DFT results

At the mBEEF level, CaP₃ (C2/m, monoclinic) shows a calculated band-gap energy of 0.0 eV.

At the HSE06+D3(BJ) level, TaWS3Se (Pm) shows a calculated band-gap energy of 0.0 eV.

At the DFT-HSE06 level, Sn₃CuAu₃ (R3̄, rhombohedral) shows a calculated band-gap energy of 0.0 eV.

At the DFT-HSE06 level, a thin (0001)-oriented layer of Zn₂IrGe (about 8 Å thick, orientation given in the ordered crystal's axes, with copper in place of the outermost zinc) shows a calculated band-gap energy of 0.0 eV.

According to DFT-r2SCAN, a thin (101̄0)-oriented layer of CoTiGe (about 10 Å thick, orientation given in the ordered crystal's axes, with palladium in place of the outermost cobalt) has a calculated band-gap energy of 0.0 eV.

According to DFT-HSE06, the (0001) A-type Ho₂O₃ surface (11.5 Å thick layer) (remark: not the ground state) has a calculated band-gap energy of 5.2 eV. When bulk Ho2O3 (Ia-3) is measured, the band gap is 5.42 eV.

According to DFT-HSE06, the (100) MnKCl₃ surface (P4/mbm, tetragonal) (10.3 Å thick layer) (remark: not the ground state) has a calculated band-gap energy of 4.1 eV.

At the HISS level, the (001) surface of CoGe (Pnma) (6.0 Å film) shows a calculated band-gap energy of 0.0 eV. When bulk CoGe (P213) is measured, the band gap is 0 eV (metallic, no gap).

At the HSE12s level, a thin (001)-oriented layer of Zn₄Cu₂Y₃ (with a thickness of about 8 Å, orientation given in the ordered crystal's own axes) shows a calculated band-gap energy of 0.0 eV.

According to DFT-PBEsol, the (100) VGdO₃ surface (Pnma, orthorhombic) (5.6 Å thick layer) (remark: not the ground state) has a calculated band-gap energy of 0.0 eV.

At the DFT-PBEsol level, Bi₃SnCs₃ (P1, triclinic) (remark: doubtful: it relaxed to a cell whose proportions differ from the given one's by over 8%) shows a calculated band-gap energy of 0.0 eV.

At the DFT-PBEsol level, the (0001) Hg surface (P6₃/mmc, hexagonal) (13.3 Å thick layer) shows a calculated band-gap energy of 0.0 eV. In the lab, bulk Hg (solid, R-3m) shows a band gap of 0 eV (a metal, no gap).

At the rVV10 level, BaPb2C2O6F2 (R-3m) shows a calculated band-gap energy of 4.0 eV.

According to BEEF-vdW, the (001) BiRuO₄ surface (P2₁/c, monoclinic) (11.0 Å thick layer) has a calculated band-gap energy of 0.0 eV.

According to r²SCAN+SOC, the (112̄0) AlMo₂WN₄ surface (P3m1, trigonal) (7.4 Å thick layer) (remark: doubtful: a missing or small moment may come from starting with too little spin, or none) has a calculated band-gap energy of 0.0 eV.

At the HISS level, the (100) BiTi₂Hf₂Sb surface (I4mm, tetragonal) (5.9 Å thick layer) shows a calculated band-gap energy of 0.0 eV.

According to DFT-PBEsol, the (110) SnAuSb₂ surface (I4̄2d, tetragonal) (4.5 Å thick layer) has a calculated band-gap energy of 0.0 eV.

According to HISS, AlGaAu₂Ba (P4/nmm, tetragonal) has a calculated band-gap energy of 0.0 eV.

At the DFT-r2SCAN level, TiNa₂O₃ (C2/c, monoclinic) shows a calculated band-gap energy of 4.1 eV.

At the AM05 level, IrSr₄S₆ (R3̄c, rhombohedral) shows a calculated band-gap energy of 0.0 eV.

At the r²SCAN+SOC level, Ga₂Cd₃La₂ (C2/m, monoclinic) shows a calculated band-gap energy of 0.0 eV.

According to r²SCAN+rVV10, the (010) surface of Mg2Cd3Se2Te3 (Imm2) (6.7 Å film) has a calculated band-gap energy of 1.9 eV.

According to PBEsol+SOC, RhU₂C₂ (I4/mmm, tetragonal) (remark: doubtful) has a calculated band-gap energy of 0.0 eV. Experimentally, it has a band gap of 0 eV (a metal, no gap).

According to HISS, Cs2KIrF6 (Fm-3m) has a calculated band-gap energy of 5.9 eV.

At the r²SCAN+rVV10 level, the (100) surface of CaRh2Ge2 (I4/mmm) (8.2 Å film) shows a calculated band-gap energy of 0.0 eV.

At the DFT-r2SCAN level, the (110) Mo₂WGe₄Si₂ surface (Fmm2, orthorhombic) (8.0 Å thick layer) shows a calculated band-gap energy of 0.0 eV.

At the HSEsol level, Al₃Cu₂NiY₃ (P6̄2m, hexagonal) shows a calculated band-gap energy of 0.0 eV.

According to r²SCAN+rVV10, the (100) BiNi surface (Cmcm, orthorhombic) (3.7 Å thick layer) has a calculated band-gap energy of 0.0 eV. In the lab, bulk BiNi (B8_1, P63/mmc) shows a band gap of 0 eV (a metal, no gap).

According to PBEsol+DMFT, Ti₂GeN (R3̄m, rhombohedral) has a calculated band-gap energy of 0.0 eV.

At the DFT-HSE06 level, the (112̄0) ζ-Ti₄N₃ surface (7.4 Å thick layer) shows a calculated band-gap energy of 0.0 eV.

At the BEEF-vdW level, a thin (101)-oriented layer of Co₂BaN₂ (about 8 Å thick, orientation given in the ordered crystal's axes, with copper in place of the outermost cobalt) shows a calculated band-gap energy of 0.0 eV.

At the HISS level, the (001) LiO surface (Pnma, orthorhombic) (6.2 Å thick layer) shows a calculated band-gap energy of 4.7 eV. In the lab, bulk LiO (P63/mmc) shows an optical gap of 3.0 eV (powder, 295 K, UV/Vis diffuse reflectance).